Computed values

Task: estimate the HSE06 result for Cd4MnPd5 [P4/mmm] (spins alternating (001) planes).
Answer: volume 16.8 Å³ per atom

Q: What does PBEsol give for KS2Sn [No. 166]?
A: The volume is 24.9 Å³ per atom.
When KS2Sn (R-3m) is measured, the volume is 24.89 Å³/atom (diffraction).